DFT results

When the (011) face of monoclinic manganese gallium aluminum nitride (MnGa7Al24N32) in Cm is calculated with r2SCAN meta-GGA (remark: may be polar), the surface energy is 2.26 J/m².

When hexagonal Zr5Sb3Se(10-12) surface in P63/mcm is calculated with r2SCAN meta-GGA, the surface energy is 0.99 J/m².

We ran HSE06 hybrid DFT on cubic ordered Ga0.875Al0.125P in F-43m and found that its net magnetic moment is 0.00 μB per atom.

When monoclinic zirconium vanadium selenide (ZrV2Se4) in Cm is calculated with r2SCAN+rVV10, the largest atomic moment is 2.25 μB, the magnetisation is 0.00 T and the lead of parallel spins over the best other order is -139 meV per magnetic atom.

We ran r2SCAN meta-GGA on orthorhombic calcium chromium nitride (Ca4CrN4) in Pnma and found that its density is 3.00 g/cm³, its energy above competing phases is 48 meV/atom and its cohesive energy is 4.49 eV/atom.

We ran r2SCAN meta-GGA on cubic potassium magnesium zinc fluoride (K2MgZnF6) in Fm-3m and found that its shear modulus is 45 GPa and its Young's modulus is 113 GPa.

When trigonal intermetallic IrPt2(0001) surface in P-3m1 is calculated with r2SCAN meta-GGA, the surface energy is 1.72 J/m².

When tetragonal intermetallic Sc2TiPt3 in P4/mmm is calculated with r2SCAN+rVV10, the net magnetic moment is 0.00 μB per atom.

We ran HSE06 hybrid DFT on Zn3As2 in P42/nmc and found that its theoretical least direct gap is 0.61 eV and its theoretical band gap with spin-orbit coupling is 0.52 eV. As measured, Zn3As2 (I41/acd) has a band gap of 1.0 eV.

When tetragonal lithium cerium manganese oxide (Li2CeMnO4) in I-4m2 is calculated with r2SCAN+U, the net magnetic moment is 0.00 μB per atom.

We ran r2SCAN meta-GGA on FePd6 in R-3m and found that its volume is 14.8 Å³ per atom.

When trigonal zinc tantalum oxide (Zn4Ta2O9) in P-3c1 is calculated with r2SCAN, without spin-orbit coupling, over all directions, the mean electron effective mass is 0.54 electron masses.

We ran HSE06 hybrid DFT on tetragonal magnesium tin oxide (Mg2SnO4) in P4122 and found that its theoretical least direct gap is 4.86 eV.

We ran r2SCAN meta-GGA on trigonal intermetallic La2AgIn3 in P3m1 and found that its formation energy is -0.63 eV per atom.

We ran r2SCAN meta-GGA on the (100) face of orthorhombic strontium molybdenum nitride (Sr3MoN4) in Pbca and found that its surface energy is 0.76 J/m².

When monoclinic Cu2CdSnTe3S in Cm is calculated with HSE06+D3, the theoretical least direct gap is 0.90 eV, the theoretical band gap with spin-orbit coupling is 0.75 eV, the density is 6.04 g/cm³ and the energy above competing phases is 17 meV/atom.

When monoclinic Ba16Ti7SiSe32 in Cm is calculated with HSEsol, the theoretical band gap is 2.71 eV.

When tetragonal intermetallic Zr5Hg3 in P4/mmm is calculated with r2SCAN meta-GGA, the density is 10.01 g/cm³, the energy above competing phases is 20 meV/atom, the cohesive energy is 3.94 eV/atom and the states at Fermi level is 0.89 per eV per atom.

We ran a learned potential (on structures that it relaxed and DFT didn't) on cubic samarium tin oxide (Sm2Sn2O7) in Fd-3m (ion: O, by: vacancy, directions: 3) and found that its migration barrier for O by vacancies in all three directions, by a learned potential is 0.77 eV.

When TmCuAl in P-62m is calculated with r2SCAN meta-GGA, the volume is 18.2 Å³ per atom.

We ran r2SCAN meta-GGA on cubic antiperovskite Ca3AuN and found that its volume is 22.2 Å³ per atom. When Ca3AuN (Pm-3m) is measured, the volume is 22.42 Å³/atom (diffraction).

When rhombohedral V16Si7CO56 in R-3 is calculated with r2SCAN meta-GGA, the net magnetic moment is 0.00 μB per atom.

When tetragonal Ba3GeO5 in I4/mcm is calculated with r2SCANh, the net magnetic moment is 0.00 μB per atom.

We ran r2SCAN meta-GGA on ZnAlBS4 in I-4 and found that its depth of the self-trapped hole's level is 0.92 eV and its hole self-trapping energy is 0.21 eV.

We ran RPBE on the (10-11) surface of delta-AuSn in P63/mmc and found that its work function is 4.29 eV.

We ran r2SCAN meta-GGA on rhombohedral thulium nitride (Tm2N) in R-3m and found that its volume is 19.3 Å³ per atom.

When rhombohedral intermetallic Hf2Os3Al(10-17) surface in R-3m is calculated with r2SCAN meta-GGA, the work function is 4.15 eV.

When V at infinite dilution in cubic intermetallic Co25Ru4 in I-43m is calculated with r2SCAN meta-GGA, the heat of solution of V is -0.77 eV, the heat of solution of V at saturation is 0.01 eV and the change of volume by one atom of V is 1.5 Å³.

When rhombohedral ordered ScSb0.5P0.5(10-14) surface in R-3m is calculated with r2SCAN meta-GGA, the work function is 4.31 eV.

When interstitial S in RbAg3Al2 in Cmcm is calculated with r2SCAN meta-GGA, the change of the cell's net moment with one S atom added is 0.00 μB.

We ran DD-RSH-CAM with spin-orbit coupling on monoclinic Rb3GeSe3 in C2/c and found that its theoretical band gap is 3.67 eV.

When orthorhombic rubidium copper tin telluride (Rb2Cu2SnTe4) in Fmm2 is calculated with r2SCAN+rVV10, the shear modulus is 17 GPa and the Young's modulus is 41 GPa.